DFT results

[MACE-MPA-0 (machine-learned potential)] Mn6Al2O (P-3m1): elastic modulus C44 = 34.41 GPa, νH = 0.319, isotropic aggregate VP = 4.565 km/s, transverse wave speed cT in a polycrystalline solid = 2.352 km/s, Debye temperature from elastic wave velocities = 314.7 K
[PBEsol+DMFT] ZrMnO₄ (P2₁/c, monoclinic), at 6 GPa: largest long-lived d-shell local moment in the paramagnetic state = 2.948 Bohr magnetons, maximum instantaneous local moment of a d shell = 3.150 Bohr magnetons
[PET-OMat-S (machine-learned potential)] HfSb (P4/nmm, tetragonal): ΔE relative to P63/mmc = -56.56 meV atom⁻¹
[r2SCAN meta-GGA] scheelite-type YVO4 (I41/a): atomic volume = 11.8 Å³ per atom; vs experiment: YVO4 (I41/amd): volume = 13.28 Å³/atom (diffraction)
[r2SCAN meta-GGA] Ag7Ge (Fm-3m), +1% biaxial strain in the (001) plane: DOS near EF (about ±0.2 eV) = 0.266 states/eV per atom, elastic strain energy = 0.742 meV atom⁻¹, average of the two in-plane principal stresses (tension taken as positive) = 0.739 GPa
[HSE06 hybrid DFT] Mg3Zn3S5Se (P1), +2.4% uniaxial strain along [100], other dimensions held: average distance from each atom to its closest neighbor = 2.403 Å, shortest bond length from Mg to its first coordination sphere = 2.446 Å, longest Mg bond length in the first coordination shell = 2.589 Å
[r2SCAN+SOC] ordered InP₀.₅Sb₀.₅ (P4̄m2, tetragonal), at 1.5 GPa: atomic volume = 23.7 Å³ per atom
[HSE03+SOC] Sr₂PdPtAu₂Al₄ (Amm2, orthorhombic): DOS near EF (about ±0.2 eV) = 0.438 states/eV per atom
[LDA (VWN)] CrRePt6 (P4/mmm): DOS near EF (about ±0.2 eV) = 0.994 states/eV per atom, degree of spin polarisation around EF = 26.83 %, maximum local spin moment = 3.028 Bohr magnetons
[r2SCAN+rVV10] TiNbC (P3̄m1, trigonal), P-3m1 order with 25% unlike pairs (remark: doubtful: it includes the strain energy of another functional's geometry): energy relative to the P3̄m1 ordering with 12% unlike pairs = 22.30 meV atom⁻¹
[DFT-LDA] CaPbTl₂Se₂I₂ (R3m, rhombohedral) (remark: doubtful: it includes the strain energy of another functional's geometry): ΔHf = -1.08 eV/atom
[HSE06+D3] C₁₆H₂₄I₄CuN₂ (C2, monoclinic): atomic volume = 12.5 Å³ per atom